Measurements on FeTiO3 (R-3) find a volume of 10.53 Å³/atom (diffraction).
Task: estimate the DFT (PBEsol) result for ilmenite iron(II) titanate in R-3.
Answer: volume 10.2 Å³ per atom

Task: estimate the DFT (PBEsol) result for Al1 As2 Hf6 in P-62m.
Answer: volume 19.0 Å³ per atom

Task: estimate the MACE-MPA-0 (machine-learned potential) result for S6 Sb4 Se2 Si1 in R3m.
Answer: volume 27.7 Å³ per atom

Q: What does DFT (PBEsol) give for Mn1 Ni2 in I4₁/amd?
A: The volume is 11.0 Å³ per atom.